DFT results

Q: What does r²SCAN give for Al₂AsSb [No. 122] (+1.2% (001) biaxial strain)?
A: The volume per atom is 26.3 Å3/atom.

Q: What does GGA-PBEsol give for Sc₃YAl₂N₆ [No. 164]?
A: The volume per atom is 10.7 Å3/atom.

Q: What does r²SCAN give for NaYLuF₇ [No. 38]?
A: The volume per atom is 16.3 Å3/atom.

Experiment gives unstrained GdVO4 (I41/amd) a volume of 13.86 Å³/atom (293 K, diffraction).
Q: What does HISS give for GdVO₄ [No. 125] (-3% uniaxial deformation along [110])?
A: The volume per atom is 11.8 Å3/atom.

Task: estimate the SOGGA result for SnPbC₃Si₃ [No. 6].
Answer: volume per atom 15.1 Å3/atom

Task: estimate the r²SCAN result for Mg₄HgSeTe₄ [No. 44].
Answer: volume per atom 32.7 Å3/atom

Task: estimate the r²SCAN result for BaSrNi₂Ru₂Ge₄ [No. 21].
Answer: volume per atom 19.8 Å3/atom

Q: What does TM give for Mg₆Pd₂Cu [No. 164]?
A: The volume per atom is 17.1 Å3/atom.

Q: What does PET-OMat-S (machine-learned potential) give for Ga2Al2N3P [P3m1] (+0.8% uniaxial strain along [1-100])?
A: The volume per atom is 13.1 Å3/atom.

Q: What does GGA-PBEsol give for ScTl2InCl6 [R3] (+3% uniaxial strain along [1-100])?
A: The volume per atom is 30.4 Å3/atom.

Q: What does GGA-PBEsol give for LiZn2ScSe4 [I-42m]?
A: The volume per atom is 23.8 Å3/atom.

Task: estimate the GFN1-xTB (tight binding) result for In₃Al₂P₂As₃ [No. 160] (-0.5% (0001) biaxial strain).
Answer: volume per atom 24.5 Å3/atom

Task: estimate the r²SCAN result for Sn₂GeSi₂ [No. 166].
Answer: volume per atom 26.2 Å3/atom

When unstrained AlN (P63mc) is measured, the volume is 10.43 Å³/atom (diffraction).
Q: What does PET-OMat-S (machine-learned potential) give for AlN [No. 160] (-1.6% uniaxial deformation along [0001])?
A: The volume per atom is 10.5 Å3/atom.

Task: estimate the GFN1-xTB (tight binding) result for Ga₂Al₂BP₅ [No. 160].
Answer: volume per atom 20.0 Å3/atom

Task: estimate the SevenNet-0 (machine-learned potential) result for Lu₂CN₂O₂ [No. 164].
Answer: volume per atom 13.2 Å3/atom

Q: What does PET-OMAD-S (machine-learned potential) give for Sc₂AlGaN₄ [No. 12] (-1.2% (001) biaxial strain)?
A: The volume per atom is 9.9 Å3/atom.

Q: What does LDA give for GaAl₅N₅As [No. 146]?
A: The volume per atom is 11.9 Å3/atom.

Q: What does r²SCAN give for YBiO₃ [No. 161]?
A: The volume per atom is 15.9 Å3/atom.

Task: estimate the GGA-PBEsol result for antiperovskite Sr₃NSb [No. 221] (-1% (001) biaxial strain).
Answer: volume per atom 26.6 Å3/atom

Task: estimate the PBEsol+D3 result for InGaP₂ [No. 65] (at p = 6 GPa).
Answer: volume per atom 22.1 Å3/atom

Experiment gives AgNCO (R-3) at ambient pressure a volume of 16.27 Å³/atom (diffraction).
Task: estimate the GGA-PBEsol result for trigonal silver fulminate (AgNCO) [No. 148] (at p = 4 GPa).
Answer: volume per atom 14.6 Å3/atom

Task: estimate the HSE result for Bi₄Se₃O₄ [No. 38].
Answer: volume per atom 19.7 Å3/atom

Q: What does r²SCAN give for Cs5H3F2 [C2/m] (-2.4% biaxial strain in the (001) plane)?
A: The volume per atom is 28.9 Å3/atom.